Calculated properties

crystal & symmetry & functional & result & experiment \\
\hline
CsPd2Cl5 & Pnma & r2SCAN+rVV10 & atomic volume 27 Å³/atom & volume 27.29 Å³/atom (diffraction) \\
Cu$_4$NiS$_4$ & No. 121 & r2SCAN meta-GGA & Cu 3d orbital occupancy per atom 9.6; copper 3d band centre (filled states only, Fermi level at zero) -2.70 eV; Ni 3d orbital occupancy per atom 8.7; nickel 3d band centre (filled states only, Fermi level at zero) -2.24 eV; S 3p orbital occupancy per atom 4.9; sulfur 3p band centre (filled states only, Fermi level at zero) -4.27 eV & - \\
LiSr3OsO6 & R-3c & r2SCAN meta-GGA & density of states effective mass for electrons 6.7 m0; CB effective density of states at 300 K 4.4e+20 per cm³; energy offset of the next same-spin conduction band 0.00 eV; effective mass of holes 11 m0; hole DOS effective mass 21 m0; effective valence band density of states (300 K) 2.4e+21 per cm³ & - \\
Fe2Al3Si3 & P21/c & r2SCAN meta-GGA & L* (CIELAB colour) 75; colour parameter a* -1; CIELAB b* -2; chroma (C*$_{ab}$) 2 & - \\